Calculated properties

BEEF-vdW predicts that IrV3Zr2 (space group R-3m, no. 166) has a volume per atom of 16.7 Å^3/atom.

HSE06 gives Zn2BeTe3 (space group P3m1, no. 156) a volume per atom of 26.8 Å^3/atom.

PBEsol+U gives CoUPbBaO6 (space group F-43m, no. 216) a volume per atom of 14.0 Å^3/atom.

r²SCAN gives CsIF6 (space group R-3, no. 148) a volume per atom of 18.9 Å^3/atom.

MACE-MPA-0 (machine-learned potential) predicts that Ca4Pd3Zn (space group Pmm2) has a volume per atom of 24.7 Å^3/atom.

r²SCAN predicts that In2Co (space group I4/mcm, no. 140) (remark: doubtful) has a volume per atom of 19.2 Å^3/atom. When In2Co (Fddd) is measured, the volume is 18.46 Å³/atom (diffraction).

PET-OMat-S (machine-learned potential) gives NiHf6Se2 (space group P-62m, no. 189) a volume per atom of 19.0 Å^3/atom.

HSEsol gives PtNbGe (space group Pnma, no. 62) a volume per atom of 15.5 Å^3/atom.

SevenNet-0 (machine-learned potential) predicts that BiCuSF2 (space group Cmcm, no. 63) has a volume per atom of 19.0 Å^3/atom.

r2SCAN+rVV10 predicts that NbHfSe3Te (space group Pm, no. 6) has a volume per atom of 24.7 Å^3/atom.

PBEsol predicts that Sc4FeGa3 (space group P4/mmm) has a volume per atom of 17.2 Å^3/atom.

LDA predicts that Pt6ZnMg (space group Fm-3m, no. 225) has a volume per atom of 14.5 Å^3/atom.

r²SCAN predicts that fluorite-type SmH2 has a volume per atom of 14.3 Å^3/atom. As measured, it has a volume of 12.95 Å³/atom (diffraction).

PBEsol predicts that B3N2P (space group I-4m2, no. 119) has a volume per atom of 7.6 Å^3/atom.

PBEsol gives AlGa3Co4 (space group P4/mmm, no. 123) a volume per atom of 11.4 Å^3/atom.

PBEsol predicts that Mo2CaO6 (space group C2/m, no. 12) has a volume per atom of 15.4 Å^3/atom.

MACE-MPA-0 (machine-learned potential) predicts that RuCuAg2Co2 (space group C2/m, no. 12) has a volume per atom of 14.3 Å^3/atom.

r²SCAN gives PdCsBr3 (space group C2/m, no. 12) a volume per atom of 37.5 Å^3/atom.

r2SCAN+SOC predicts that Rb3CsTe2Cl8Br4 (space group P-4m2, no. 115) has a volume per atom of 32.9 Å^3/atom.

r2SCAN+D3(BJ)-ATM gives Rh9TaPu2 (space group P-3m1, no. 164) a volume per atom of 15.1 Å^3/atom.

MACE-MPA-0 (machine-learned potential) predicts that CuPtFe (space group Imm2, no. 44) has a volume per atom of 13.4 Å^3/atom.

PBEsol gives Al2LaC2 (space group P-3m1, no. 164) a volume per atom of 13.8 Å^3/atom.

PET-OMat-S (machine-learned potential) gives RhIr2Cr (space group Ama2, no. 40) a volume per atom of 13.7 Å^3/atom.

r²SCAN predicts that RaCd2As2 (space group P-3m1) has a volume per atom of 28.8 Å^3/atom.